[GGA-PBEsol] Sr₂HfS₄ (Pbam): formation energy from the elements = -1.95 eV per atom
[GGA-PBEsol] LaY4Ag (P4/mmm): density of states N(E) averaged over approximately EF ± 0.4 eV = 1.415 states/eV per atom
[WC] Cs₂MnCl₄Br₂ (I4/mmm) (remark: doubtful: it includes the strain energy of another functional's geometry): formation energy from the elements = -1.65 eV per atom
[GGA-PBEsol] Cs2PdBi2 (C2/c), Ba substituting for Cs (18-fold site), 1 in 12: calculated largest spacing between adjacent energy levels near the Fermi level = 0.304 eV, calculated occupied-unoccupied gap = 0.000 eV
[vdW-DF3-opt1] Rb₃Bi, slab model of the (110) surface, thickness of about 10 Å, with substitution of the outermost Rb by Na: density of states N(E) averaged over approximately EF ± 0.2 eV = 0.581 states/eV per atom
[HSE] KIrF₆ (R3̄m), (112̄0)-oriented surface, t_film = 7.6 Å: highest spin magnetic moment among all atomic sites = 1.109 μ_B
[GGA-PBEsol] BaZnO2 (Pna21), (100) surface, 9.5 Å film: E_vac − E_CBM = 1.11 eV
[SCAN] CuCdHgAlS₄ (I4̄) (remark: doubtful: it includes the strain energy of another functional's geometry): formation energy from the elements = -0.75 eV per atom
[HSE] SiO₂ (Ama2), substitutional S impurity at the O site (site 1 of 3), 1 out of 32: calculated largest spacing between adjacent energy levels near the Fermi level = 6.192 eV, calculated occupied-unoccupied gap = 6.192 eV [experiment: undoped SiO2 (phase not stated): band gap = 9.0 eV (indirect)]
[LDA] NbV3O10 (Pm) (remark: doubtful: it includes the strain energy of another functional's geometry): formation energy from the elements = -2.58 eV per atom
[r2SCAN+rVV10] Pt₃NiSe₈ (R3̄m), substitutional Co impurity at the Pt site, 1 out of 12: a = 7.281 Å, unit-cell parameter c = 16.87 Å, average of the 6 shortest interatomic distances from the doping site = 2.384 Å, lattice volume change on a per-atom basis = -1.665 %
[r²SCAN] YInI6 (C2), sheet, 3 layers: calculated minimum vertical band gap = 2.182 eV
[SOGGA] Mo3MnGa2C2 (P3m1), (11-20) surface, 7.5 Å film: density of states N(E) averaged over approximately EF ± 0.2 eV = 0.834 states/eV per atom, spin polarization ratio near the Fermi energy = 3.91 %, highest spin magnetic moment among all atomic sites = 2.218 μ_B
[HSE] CaFePN (P4/nmm), substitutional Na impurity at the Ca site, 1 out of 8: energy of substitution = 2.20 eV
[GGA-PBEsol] InGaAl3P5 (Cm), neutral P vacancy (site 2 of 5), 30-atom cell (remark: doubtful: the moment doesn't fit the electron count, so bands are partly filled on this k-mesh): net spin magnetic moment per cell = 0.854 μ_B, highest spin magnetic moment among all atomic sites = 0.051 μ_B
[r2SCAN+SOC] ScCu₃Ga₂ (P6₃/mmc), neutral interstitial Ga, relative to the pure elements, supercell of 36 atoms (remark: doubtful: it includes the strain energy of another functional's geometry): defect formation energy = 1.14 eV
[HSE] double perovskite Ca₂NiWO₆: calculated largest spacing between adjacent energy levels near the Fermi level = 4.063 eV, calculated occupied-unoccupied gap = 4.063 eV, highest spin magnetic moment among all atomic sites = 1.755 μ_B [experiment: ordered moment = 1.94 μB (for Ni, at 10 K, by neutron diffraction, on a powder)]
[GAM] Ti₄SiBi₂, slab model of the (101) surface, about 9 Å thick, orientation given in the ordered crystal's axes, with hafnium in place of the outermost titanium: vacuum work function = 3.50 eV
[GGA-PBEsol] ScHfCu, slab model of the (100) surface, thickness of about 8 Å, with substitution of the outermost Cu by Au (remark: doubtful): net spin moment = 0.09 μB per atom
[HISS] Sc₅O₂ (P1̄): density of states N(E) averaged over approximately EF ± 0.4 eV = 0.634 states/eV per atom
[HSE] Ca₃Ag₂F₈ (P2/m), (100)-oriented surface, t_film = 6.7 Å: surface energy per unit area = 0.25 J m⁻²
[r²SCAN] IrInO₄ (P2₁/c), (001)-oriented surface, t_film = 13.1 Å: vacuum work function = 5.79 eV
[HSE] TiTa₂Ge₂ (P4/mbm), (100)-oriented surface, t_film = 10.1 Å (remark: doubtful: it includes the strain energy of another functional's geometry): surface energy per unit area = 2.66 J m⁻²
[MACE-MPA-0 (machine-learned potential)] MoCoNi (P3m1) (remark: without LO-TO splitting): highest phonon wavenumber at q = 0 (without LO–TO splitting) = 213 cm^-1